Simulation summary

hybrid DFT (HSE06) run on PdSnF6 (Fm-3m) finished: largest atomic magnetic moment = 1.51 Bohr magnetons, μ0M = 0.00 T, FM stabilisation energy against the most favourable competing order = -19 meV per magnetic atom
r²SCAN+U run on trigonal Mo2FeKO8 (P-3m1, No. 164), gap: HSE06, wavelength: 589, thickness: 500 finished: theoretical Kane energy at the minimum direct band gap = 0.00 eV
HSEsol run on cubic Ra2SbI (Fm-3m, No. 225) finished: theoretical bandgap = 1.41 eV
rev-vdW-DF2 run on Hg3TeI2 (P1) finished: average volume per atom = 35.9 Å3/atom
DFT (r2SCAN) run on trigonal ordered Cs0.5Na0.5ReO4 (P-3m1, No. 164) finished: r2SCAN electronic dielectric constant = 2.29
DFT (r2SCAN) run on LiCa3OsO6 (R-3c) finished: mass density = 5.17 g/cm³, energy above the lowest-energy combination of other phases = -29 meV atom⁻¹, E_coh = 5.52 eV/atom
DFT (r2SCAN) run on rhombohedral CdK4As2 (R-3m, No. 166) finished: average volume per atom = 38.5 Å3/atom; vs experiment: volume = 38.42 Å³/atom (diffraction)
r²SCAN+rVV10 run on orthorhombic ClF5 (Cmc21, No. 36) finished: theoretical smallest valence-to-conduction band separation at the same k-point = 4.05 eV
DFT (r2SCAN) run on tetragonal Fe3Mn2Li3O8 (P-42m, No. 111) finished: average volume per atom = 9.2 Å3/atom
hybrid DFT (HSE06) run on cubic UMgRa2O6 (Fm-3m, No. 225) finished: theoretical smallest valence-to-conduction band separation at the same k-point = 3.97 eV, mass density = 8.82 g/cm³
DFT (r2SCAN) run on CoAu2Ga6 (Immm) finished: net spin moment = 0.00 μB per atom
DFT (r2SCAN) run on cubic MoH (F-43m, No. 216) finished: net spin moment = 0.00 μB per atom
DFT (r2SCAN) run on tetragonal CdNi4Si (P4/mmm, No. 123) finished: mass density = 7.42 g/cm³, energy above the lowest-energy combination of other phases = 313 meV atom⁻¹, E_coh = 4.04 eV/atom, N(EF) = 0.54 per eV per atom
DFT (r2SCAN) run on CsGaTeSe (Immm) finished: formation enthalpy = -1.01 eV/atom
hybrid DFT (HSE06) run on orpiment (As2S3) finished: theoretical smallest valence-to-conduction band separation at the same k-point = 3.12 eV; vs experiment: As2S3 (phase not stated): smallest direct gap = 2.9 eV (single crystal, optical absorption and reflectivity)
DFT (r2SCAN) run on orthorhombic BeCrB (Cmcm, No. 63) finished: mass density = 4.66 g/cm³, energy above the lowest-energy combination of other phases = 81 meV atom⁻¹, E_coh = 4.72 eV/atom, N(EF) = 0.31 per eV per atom
r²SCAN+rVV10 run on GeB4O8 (Ccce) finished: formation enthalpy = -2.34 eV/atom
DFT (PBE) run on tetragonal V6Ta2Hf (I41/amd, No. 141) finished: mass density = 10.08 g/cm³, E_coh = 6.16 eV/atom, N(EF) = 2.13 per eV per atom
DFT (r2SCAN) run on skutterudite Co2Ge3Te3 (R-3, No. 148) finished: average volume per atom = 20.7 Å3/atom
hybrid DFT (HSE06) run on monoclinic ordered CsGe0.5Si0.5 (C2/c, No. 15) finished: theoretical bandgap = 1.92 eV
DFT (r2SCAN) run on tetragonal Zn2MnBa2Sb2O2 (I4/mmm, No. 139) finished: average volume per atom = 21.5 Å3/atom
r²SCAN+U run on NaFe5O8 (R3m) finished: theoretical bandgap = 1.30 eV
DFT (r2SCAN) run on monoclinic GaZn5Cu (C2/m, No. 12), without spin polarization finished: formation enthalpy = 0.02 eV/atom
hybrid DFT (HSE06) run on orthorhombic PtNa2Te (Cmcm, No. 63) finished: theoretical bandgap = 0.00 eV
r²SCAN+rVV10 run on monoclinic Nb4Ti3C (C2/m, No. 12) finished: theoretical bandgap = 0.00 eV
r²SCAN+U+rVV10 run on tetragonal CoCl2 (P42/nmc, No. 137) finished: mass density = 3.03 g/cm³, energy above the lowest-energy combination of other phases = 69 meV atom⁻¹; vs experiment: CoCl2 (R-3m): density = 3.37 g/cm³ (298 K)
hybrid DFT (HSE06) run on orthorhombic Y2Te3 (Fddd, No. 70) finished: theoretical bandgap = 1.18 eV
DFT (PBE) run on tetragonal Pt4LaSi2 (P42/mnm, No. 136) finished: average volume per atom = 17.3 Å3/atom
DFT (r2SCAN) run on orthorhombic CuZr2 (Cmce, No. 64) finished: mass density = 6.76 g/cm³, energy above the lowest-energy combination of other phases = 200 meV atom⁻¹, E_coh = 5.02 eV/atom, N(EF) = 0.90 per eV per atom
r²SCAN+U run on orthorhombic Fe2LiAsO6 (Pmn21, No. 31) finished: mass density = 4.85 g/cm³, energy above the lowest-energy combination of other phases = 8 meV atom⁻¹
r²SCAN+D4 run on orthorhombic GaI3 (Cmcm, No. 63) finished: formation enthalpy = -0.49 eV/atom; vs experiment: formation enthalpy = -239.3 kJ/mol (298.15 K)
DFT (PBE) run on orthorhombic FeMnP4 (P21212, No. 18) finished: largest atomic magnetic moment = 0.91 Bohr magnetons, μ0M = 0.15 T, abs((N_↑ − N_↓)/(N_↑ + N_↓)) at EF = 100 %, FM stabilisation energy against the most favourable competing order = 15.7 meV per magnetic atom